| Compound | Symmetry | Functional | Remark | Formation energy [eV per atom] | measured |
|---|---|---|---|---|---|
| MoAs2 | P63/mmc | PBEsol | - | -0.16 | - |
| TiNb2Mn | Immm | HSE06 | - | 0.31 | - |
| Ti4STe7 | P3m1 | HSE06 | doubtful: it includes the strain energy of another functional's geometry | -0.79 | - |
| NaHSe | R3m | r2SCAN | - | -0.70 | NaHSe (phase not stated): formation enthalpy = -27.8 kcal/mol (298 K) |
| Ti7In | Fm-3m | HSE06 | doubtful: it includes the strain energy of another functional's geometry | 0.02 | - |
| Pb3Zn2S3Te2 | R3m | MACE-MPA-0 (machine-learned potential) | - | -0.38 | - |
| Pt7Mg | Fm-3m | optB86b-vdW | - | -0.34 | formation enthalpy = -211.2 kJ/mol (powder, 298 K, solution calorimetry in liquid tin) |
| Ta2Mo | Fmmm | RPA@r2SCAN | - | -0.06 | - |
| TiW3 | P4/mmm | RPA@r2SCAN | - | 0.01 | - |
| ScHOSe | P21/m | LDA | doubtful: it includes the strain energy of another functional's geometry | -2.02 | - |
| HgZn3SeTeS2 | Pmm2 | PBEsol | - | -0.52 | - |
| MoPt2Au2 | P-3m1 | LAK | doubtful: it includes the strain energy of another functional's geometry | -0.05 | - |
| Cu2CaGeSe4 | I-42m | HSE06 | - | -0.77 | - |
| K2CuIrH6 | P-3m1 | LDA+SOC | - | -0.40 | - |
| TiAl | P21/m | HSE06 | doubtful: it includes the strain energy of another functional's geometry | -0.40 | TiAl (δ): formation enthalpy = -73.9 kJ/mol |
| Ag5Mg | R32 | HSE06 | - | -0.10 | - |